Calculated properties

SCAN+rVV10 run on tetragonal Sr3Ga2S6 (#139) finished: volume = 24 Å³/atom
r²SCAN run on tetragonal GeSi2 (#141), biaxially strained by +2.4% in the (001) plane finished: volume = 22 Å³/atom
HSE12s run on InGa5Sb6 (P3m1), -1% biaxial strain in the (10-10) plane finished: volume = 29 Å³/atom
PET-OMAD-S (machine-learned potential) run on cubic In4As3Bi (#215) finished: volume = 30 Å³/atom
PET-OMat-S (machine-learned potential) run on rhombohedral BaSrPdSi (#160) finished: volume = 36 Å³/atom
SG4 run on orthorhombic Ba2BiInS5 (#36) finished: volume = 26 Å³/atom; vs experiment: volume = 27.36 Å³/atom (293 K, diffraction)
PET-MAD-S 1.6 (machine-learned potential) run on Ag2HgSnS3Te (Cm) finished: volume = 26 Å³/atom
PBEsol run on BaInGa3 (I-4m2), +2% biaxial strain in the (001) plane finished: volume = 24 Å³/atom
HSE06 run on trigonal K2BaO2 (#164) finished: volume = 22 Å³/atom
r²SCAN run on tetragonal KAlSe2 (#122) finished: volume = 29 Å³/atom
r2SCAN+SOC run on chalcopyrite CuInTe2 finished: volume = 30 Å³/atom; vs experiment: volume = 29.33 Å³/atom (diffraction)
HSE06 run on SrGeSe2 (Cm) finished: volume = 29 Å³/atom
PBEsol run on PMCA Cu2ZnSnS4, biaxially strained by -1.2% in the (001) plane finished: volume = 19 Å³/atom; vs experiment: unstrained Cu2ZnSnS4 (I-4): volume = 20.02 Å³/atom (293 K, diffraction)
PET-OMat-S (machine-learned potential) run on ScIrGa2 (Cmcm), at 1.5 GPa finished: volume = 17 Å³/atom
r2SCAN-L run on monoclinic Cs2Na2MgZnO4 (#5) finished: volume = 17 Å³/atom
HSE06 run on orthorhombic Nb2Pd (#69) finished: volume = 17 Å³/atom
HSEsol run on tetragonal MgScNO (#123) finished: volume = 10 Å³/atom
r2SCAN+rVV10 run on cubic ScNi (#221) finished: volume = 15 Å³/atom; vs experiment: volume = 15.94 Å³/atom (diffraction)
r2SCAN+rVV10 run on tetragonal BeCu2Cl4 (#121), at a pressure of 4 GPa finished: volume = 18 Å³/atom
PBEsol run on In4Al3As2Bi5 (R3m) finished: volume = 32 Å³/atom
PET-MAD-S 1.6+D3(BJ) (machine-learned potential) run on AgCu2PS4 (Pmn21), +2.4% uniaxial strain along [010] finished: volume = 18 Å³/atom
HSE06+D3(BJ) run on trigonal ZrPt2S5Se (#156) finished: volume = 19 Å³/atom
PET-MAD-S 1.6 (machine-learned potential) run on monoclinic Pb6S2SeTe3 (#12) finished: volume = 31 Å³/atom
PBEsol run on rhombohedral ZnIn2SiO6 (#146) finished: volume = 11 Å³/atom